[DFT (PBEsol)] AlSb in I4̄m2: density of states within about 0.2 eV of the Fermi energy = 0.388 states/eV per atom, average v_F = 11.66 10⁵ m/s
[DFT (PBEsol)] W₂B in I4/mcm, vanadium atom occupying a tungsten lattice site, sublattice concentration 1/16: density of states within about 0.4 eV of the Fermi energy = 0.542 states/eV per atom
[revPBE] PtNiCuAl₂ in P3m1, (112̄0)-oriented surface, 8.1 Å thick layer (remark: doubtful: it includes the strain energy of another functional's geometry): surface energy σ = 1.30 J/m^2
[r2SCAN meta-GGA] WMoGeSi3 in Amm2, (010) surface, 6.9 Å film: work function φ = 4.28 eV
[rev-vdW-DF2] α-GeSe in Pnma, two-dimensional crystal, 2-layer slab: E_vac − E_VBM = 4.72 eV; vs measured: GeSe (orthorhombic (GeS-type, Pnma)): ionisation energy = 5.47 eV (photoemission)
[PBEsol+D3(BJ)] Ga₂TeSe in P6₃mc, arsenic atom occupying a selenium lattice site, sublattice concentration 1/8 (remark: doubtful): total spin magnetic moment of the cell = 0.008 μB, largest atomic spin magnetic moment = 0.000 μB
[WC] B20 NiSi, (001)-oriented surface, 9.0 Å thick layer: density of states within about 0.2 eV of the Fermi energy = 0.354 states/eV per atom
[MACE-MPA-0 (machine-learned potential)] ScPO₄ in I4̄, (100)-oriented surface, 14.3 Å thick layer: surface energy σ = 0.86 J/m^2
[r2SCAN meta-GGA] D024 TiNi₃, (0001)-oriented surface, 10.3 Å thick layer: work function φ = 5.17 eV
[HSE06 hybrid DFT] InGaAl₂P₃As in Ima2: computed E_gap = 2.03 eV
[DFT (PBE)] InAlPAs in R3m, neutral missing indium atom, 28-atom supercell: mean outward relaxation of the nearest neighbours around the defect = -0.362 Å, largest displacement magnitude among host-lattice atoms = 0.537 Å
[DFT (PBEsol)] VSiC₂ in P6₃mc, neutral missing carbon atom (next to 3 Si and 1 V), 32-atom simulation cell, with respect to the elemental phases: E_f = 1.80 eV